First-principles data

When EuNi₂P₂ [#139] is calculated with PBE, the bulk modulus is 114 GPa. Measurements on it find a bulk modulus of 147.9 GPa (high-pressure powder XRD).
When C₃Co₂Sc₃Zn [#66] is calculated with r²SCAN, the largest site-resolved magnetic moment is 1.31 Bohr magnetons, the magnetic polarization J is 0.00 T, the magnitude of the spin polarisation of the Fermi-level density of states is 0.0 % and the lowest energy among non-FM spin configurations, referenced to FM is -85 meV per magnetic atom.
When Mn₄OSe₃ [#115] is calculated with r²SCAN+rVV10, the net magnetization is 0.0 μB per atom.
We ran rev-vdW-DF2 on Br₃Cs₄I [#229] and found that its volume per atom is 41 Å3/atom.
When FO₄PV₂ [#9] is calculated with r²SCAN, the net magnetization is 0.0 μB per atom.
When Ir₂Mg₂Si [#15] (no spin) is calculated with r²SCAN, the shear modulus G is 49 GPa and the Young's modulus E is 130 GPa.
When CuLiSe₄Y₂ [#156] is calculated with r²SCAN, the net magnetization is 0.0 μB per atom.
We ran r²SCAN with independent particles and HSE06's gap, at 589 nm on aragonite-type BLaO₃ (gap: HSE06, wavelength: 589, thickness: 500) and found that its refractive index at 589 nm (for photon energies below the direct gap) is 1.85 and its birefringence Δn at 589 nm for a photon energy below the direct gap is 0.074.
We ran r²SCAN+U on MnPdF6 [R-3] and found that its net magnetization is 0.0 μB per atom.
When AgBr₆MnTi [#149] is calculated with r²SCAN+U+rVV10, the formation energy from the elements is -1.1 eV/atom.
We ran r²SCAN+U on MoO₅SiSr [#15] and found that its largest site-resolved magnetic moment is 1.07 Bohr magnetons, its magnetic polarization J is 0.00 T and its lowest energy among non-FM spin configurations, referenced to FM is -3 meV per magnetic atom.
We ran r²SCAN+rVV10 on BeH₂O₂ [#5] and found that its formation energy from the elements is -1.8 eV/atom. In experiments on BeH2O2 (tetragonal), the formation enthalpy is -903 kJ/mol.
We ran HSEsol on CdMg₃S₄ [#121] and found that its net magnetization is 0.0 μB per atom.
When BrCsF₄Tl₄ [#65] is calculated with r²SCAN+rVV10, the formation energy from the elements is -1.9 eV/atom.
When O₃PbRb₂Sn [#160] is calculated with r²SCAN+rVV10, the crystal density is 5.56 g/cc, the energy relative to competing phases is 45 meV atom⁻¹ and the E_coh is 3.91 eV/atom.
We ran r²SCAN on MgO₃V [#2] and found that its volume per atom is 10 Å3/atom. In the lab, MgO3V (Cmmm) shows a volume of 13.88 Å³/atom (diffraction).
We ran r²SCAN on As₇Fe₂Ge₅K₆ [#8] and found that its largest site-resolved magnetic moment is 3.06 Bohr magnetons, its magnetic polarization J is 0.00 T and its lowest energy among non-FM spin configurations, referenced to FM is -197 meV per magnetic atom.
We ran r²SCAN+rVV10 on LaGdI5Br [P1] and found that its formation energy from the elements is -1.7 eV/atom.
When Zn2Ni3TeO8 [R-3m] is calculated with r²SCAN, the crystal density is 6.14 g/cc, the energy relative to competing phases is -12 meV atom⁻¹ and the E_coh is 4.32 eV/atom.
When GdO₆ScW [#150] is calculated with r²SCAN+U (remark: the magnetic order is undecided), the net magnetization is 0.8 μB per atom.
We ran r²SCAN on GaLiMnRh [#216] and found that its crystal density is 7.14 g/cc, its energy relative to competing phases is -21 meV atom⁻¹, its E_coh is 3.78 eV/atom and its density of states at the Fermi energy is 0.30 per eV per atom.
When AsKSn [#186] is calculated with HSE06, the theoretical minimum direct energy gap is 0.85 eV.
We ran r²SCAN+rVV10 on BiClSe [#62] and found that its volume per atom is 28 Å3/atom.
We ran r²SCAN+rVV10 on CuZn2AlSe4 [P-42c] and found that its formation energy from the elements is -0.8 eV/atom.